DFT results

compound  space group  case  measured  theory  remark  result
Pb$_{3}$Y$_{3}$Ca$_{2}$  P6$_{3}$/mcm, hexagonal  -  -  PBE  -  formation enthalpy -0.55 eV/atom
2H-tin(IV) sulfide  P$\bar{3}$m1, trigonal  -  band gap 2.34 eV (indirect absorption edge at 5-300 K)  DD-RSH-CAM  -  calculated electronic band gap from the dielectric-dependent range-separated hybrid DD-RSH-CAM 2.50 eV
Ir4Cd2B3  P-3m1  -  -  r2SCAN+rVV10  the magnetic order is undecided  largest atom-resolved magnetic moment 0.14 Bohr magnetons; J$_{s}$ 0.06 T; abs(P(E$_{F}$)) 14 %; energy of the lowest non-ferromagnetic order relative to the ferromagnetic state 3 meV per magnetic atom
BaZnGe  P-6m2  no spin  -  PBE  -  volumetric mass density 5.43 g/cm³; atomisation energy per atom 2.74 eV/atom; DOS(E$_{F}$) 0.34 per eV per atom
SiC: 4H-SiC with 3 N added and 1 C removed, structure 02124e  -  -  -  Ours   (PBEsol)  -  net change in energy since the start -0.87 eV
TlKO  C2/m, monoclinic  -  -  r2SCAN+rVV10  -  magnetic moment per atom 0.00 μB per atom
AlGaIn2As4 on AlGa3As2Sb2 (ε = +0%) with cation-first stacking  -  -  -  Ours   (PBE)  positive if it keeps its carrier in the second material  valence band edge offset 0.347 eV; conduction-band offset ΔE$_{c}$ -0.157 eV
Pd4P  Cmmm  -  -  r²SCAN  -  magnetic moment per atom 0.00 μB per atom
Pt4NdGe12  Im-3, No. 204  -  -  r²SCAN  -  volumetric mass density 9.23 g/cm³; E$_{compound}$ − E$_{competing}$ phases 31 meV/atom; DOS(E$_{F}$) 0.53 per eV per atom
NiCuSn2  P-3m1  -  -  r²SCAN  -  volume per atom 17.7 Å³/atom
CAN-type BPO4 with Si and a proton  -  -  -  Ours   (rVV10)  -  energy released on binding NH$_{3}$ 129 kJ/mol; energy released on binding H$_{2}$O 69.0 kJ/mol; energy released on binding PH$_{3}$ 67.5 kJ/mol; limiting pore diameter 4.1 angstrom
10^17.2 cm⁻³ Na-doped SnSe from growth at 450 °C and anion share 1  -  -  -  VASP (PBEsol with hybrid band edges)  in holes, at the solubility limit  common logarithm of the doping limit per cubic centimetre 19.93